{"compound": "NbIrSi", "space_group": "F-43m", "method": "LDA", "formation energy from the elements [eV per atom]": -0.72}
{"compound": "Au3In4", "space_group": "R-3m", "method": "LDA", "density of electronic states g(E) within roughly 0.2 eV on either side of the Fermi level [states/eV per atom]": 0.369}
{"compound": "yttrium tantalate", "space_group": "No. 119", "system": "constrained to the ScTaO₄ lattice", "observed": "unstrained YTaO4 (C2/c): band gap = 5.0 eV (transmittance)", "method": "HSE06", "calculated E_g (direct) [eV]": 4.736}
{"compound": "BeCu₂BrCl₃", "space_group": "No. 8", "method": "BEEF-vdW", "effective mass of electrons [m0]": 0.36}
{"compound": "Rb₃K₃OSe₂", "space_group": "No. 42", "method": "BEEF-vdW", "average volume per atom [Å³/atom]": 34.0}
{"compound": "CaMgGe", "space_group": "No. 194", "method": "HSE06", "elastic stiffness c33 [GPa]": 43.46, "elastic stiffness c44 [GPa]": 42.88, "Voigt-Reuss-Hill Poisson ratio ν_VRH": 0.178, "longitudinal acoustic velocity (polycrystalline average) [km s⁻¹]": 5.313, "transverse sound velocity v_t of the polycrystalline aggregate [km s⁻¹]": 3.324, "elastic-constant Debye temperature T_D [K]": 380.4}
{"compound": "RbO3Br", "space_group": "R3m", "method": "PBEsol", "bulk modulus B [GPa]": 20}
{"compound": "Ca4BiSeSI", "space_group": "I-4m2", "method": "PET-OMAD-S (machine-learned potential)", "remark": "doubtful: the cell and its end members may not have kept one structure", "mixing energy relative to Ca₄BiSe₂I and Ca₄BiS₂I in the I4/mmm structure [meV per atom]": -2.073}
{"compound": "La₂TiNbGe₂", "space_group": "No. 115", "method": "HSE06", "average volume per atom [Å³/atom]": 24.0}
{"compound": "CaZnSn", "space_group": "No. 186", "method": "PET-MAD-S 1.6 (machine-learned potential)", "lowest zone-center optical phonon frequency (negative if imaginary) [cm⁻¹]": 87.58}
{"compound": "CdGe2", "space_group": "R-3m", "method": "MACE-MPA-0 (machine-learned potential)", "highest zone-center phonon frequency of the computed cell [cm⁻¹]": 194.6}
{"compound": "MgLaAg₂Zn₂", "space_group": "No. 164", "method": "HISS", "calculated electronic band gap [eV]": 0.00}
{"compound": "SnV₂O₆", "space_group": "No. 15", "method": "r²SCAN", "formation energy from the elements [eV per atom]": -2.24}
{"compound": "BaSrV₂O₇", "space_group": "No. 5", "method": "revM06", "calculated electronic band gap [eV]": 7.06}
{"compound": "SrSnHgO₂I₂", "space_group": "No. 8", "method": "r²SCAN", "avg. 1NN shell distance (I site) [Å]": 3.437}
{"compound": "Zn₃NF₃", "space_group": "No. 221", "method": "TPSSh", "calculated E_g (direct) [eV]": 3.813}
{"compound": "Ge3S2Se", "space_group": "C2/c", "method": "rev-vdW-DF2", "average volume per atom [Å³/atom]": 21.3}
{"compound": "SrCa₅P₃At₃", "space_group": "No. 8", "system": "under an applied pressure of 6 GPa", "method": "LDA (VWN)", "calculated electronic band gap [eV]": 1.27}
{"compound": "K3Na6As2P", "space_group": "Immm", "system": "+3% biaxial strain in the (010) plane", "method": "PET-OMat-S (machine-learned potential)", "energy relative to the unstrained structure [meV per atom]": 4.615, "avg. in-plane stress (+ = tension) [GPa]": 0.947}
{"compound": "TiAu₄", "space_group": "No. 87", "system": "(110) plane strained biaxially by +2.4%, remaining dimensions unchanged", "method": "r²SCAN", "remark": "doubtful: the average over energy may be far from the value at the Fermi level itself, and can even change the other way", "density of electronic states g(E) within roughly 0.2 eV on either side of the Fermi level [states/eV per atom]": 0.663}
{"compound": "Ta₂MoLi", "space_group": "No. 123", "system": "constrained to the Ta₂MoZn lattice", "method": "PBEsol", "density of electronic states g(E) within roughly 0.2 eV on either side of the Fermi level [states/eV per atom]": 0.812, "average electron speed at the Fermi level [10⁵ m/s]": 3.708, "direction-averaged Drude plasma frequency [eV]": 5.461, "Drude ħω_p (ab-plane component) [eV]": 5.601, "Drude ħω_p (c-axis component) [eV]": 5.171, "direction-averaged ρλ [10⁻¹⁶ Ω m²]": 8.528}
{"compound": "NbPtIr₄", "space_group": "No. 216", "method": "HSE06", "remark": "without LO-TO splitting", "ω_max(Γ) [cm⁻¹]": 310}
{"compound": "Na₃Ag₂AuF₆", "space_group": "No. 12", "method": "r²SCAN", "lattice parameter along the a axis [Å]": 5.616, "length of lattice vector b [Å]": 9.709, "cell parameter along the c axis [Å]": 6.821, "theoretical density [g/cm3]": 5.525, "nearest-neighbor distance averaged over all atoms [Å]": 2.090, "∠(a, c) of the conventional cell [°]": 105.7}
{"compound": "AgCuIn₂Te₄", "space_group": "No. 121", "method": "LDA", "remark": "without LO-TO splitting", "ω_max(Γ) [cm⁻¹]": 197}